First-principles data

## V$_{2}$Ti$_{3}$S$_{2}$Se$_{8}$ (space group P3m1, trigonal)
GGA-PBE results
density of states within about 0.4 eV of the Fermi level: 0.491 states/eV per atom
spin polarisation near the Fermi level: 9.49 %
largest spin moment on one atom: 1.120 μB

## PtSb (space group P6$_{3}$/mmc, hexagonal), keeping the PtBi lattice
GGA-PBE results
density of states within about 0.2 eV of the Fermi level: 0.512 states/eV per atom
mean Fermi velocity: 7.709 10⁵ m/s
shear modulus (Hill average): 21.64 GPa
Young's modulus (Hill average): 59.07 GPa
elastic constant C11: 103.9 GPa
elastic constant C12: 52.90 GPa

## GeSi$_{5}$ (space group I$\bar{4}$m2, tetragonal)
AM05 results
remark: without LO-TO splitting
highest zone-center phonon: 504 cm⁻¹

## CaGe2SiS5 (space group Cm)
rSCAN results
computed band gap: 0.68 eV

## benitoite-type TiBaSi$_{3}$O$_{9}$, (10$\bar{1}$0) plane strained biaxially by +0.5%
r²SCAN results
lattice constant c: 9.857 Å
density: 3.628 g/cm³
mean distance to the nearest neighbour: 1.725 Å
shortest distance from Ba to its first shell of neighbours: 2.773 Å
longest distance from Ba to its first shell of neighbours: 2.787 Å
strain normal to the (10-10) plane: -0.396 %
experiment: unstrained TiBaSi3O9 (benitoite, P-6c2): a = 6.61, c = 9.72 Å, density 3.64 g/cm³ (from specific gravity)

## RhRe (space group P4/mmm, tetragonal)
vdW-DF-C09 results
computed band gap: 0.00 eV

## WSnS$_{4}$ (space group P2/m, monoclinic)
rev-vdW-DF2 results
shear modulus (Hill average): 28.09 GPa
Young's modulus (Hill average): 68.51 GPa

## wurtzite BeO (space group P63mc), +1.5% uniaxial strain along [0001]
SevenNet-l3i5 (machine-learned potential) results
volume: 7.1 Å³ per atom
experiment: unstrained BeO (P63mc): volume 6.90 Å³/atom (diffraction)

## ordered Ta$_{0.25}$Nb$_{0.75}$N (space group P$\bar{6}$m2, hexagonal)
GGA-PBE results
density of states within about 0.2 eV of the Fermi level: 0.088 states/eV per atom

## tetragonal SnSrO$_{3}$, uniaxial [001] strain of +0.75%
rigid-ion Morse (force field) results
energy relative to the unstrained cell: 0.543 meV/atom
uniaxial stress, positive in tension: 1.712 GPa

## cubic V$_{3}$Si, (111) plane strained biaxially by -3%
GGA-PBE results
lattice constant a: 4.667 Å
density: 5.926 g/cm³
mean distance to the nearest neighbour: 2.400 Å
shortest distance from V to its first shell of neighbours: 2.335 Å
longest distance from V to its first shell of neighbours: 2.979 Å
strain normal to the (111) plane: 3.030 %
experiment: unstrained V3Si (A15, Pm-3n): a = 4.72 Å (with 1.3% Fe, Mn); unstrained V3Si (Pm-3n): density 5.7 g/cm³ (298 K)

## ordered Mg$_{0.75}$Zn$_{0.25}$O (space group R$\bar{3}$m, rhombohedral)
rigid-ion Morse (force field) results
shear modulus (Hill average): 103.6 GPa
Young's modulus (Hill average): 259.2 GPa
energy relative to the Pm-3m structure: -1.58 meV/atom